Simulation summary

- ZrCl4 (P2/c), +2.4% shear strain between [001] and [010]: PBE+D3(BJ) computed smallest direct gap 3.577 eV
- rhombohedral BiAlO3, at 2.5 GPa, starting from the R3c structure: PBE0@PBE computed smallest direct gap 5.011 eV
- matlockite (PbFCl) (P4/nmm, tetragonal): GW (G₀W₀@PBE) computed smallest direct gap 4.822 eV [experiment: band gap = 5.2 eV (single crystal, reflection spectroscopy)]
- ordered Mg0.5Cd0.5SnO3 (R3, rhombohedral), biaxial ε_∥ = -1%, (0001) plane: HSE06@PBE computed smallest direct gap 3.289 eV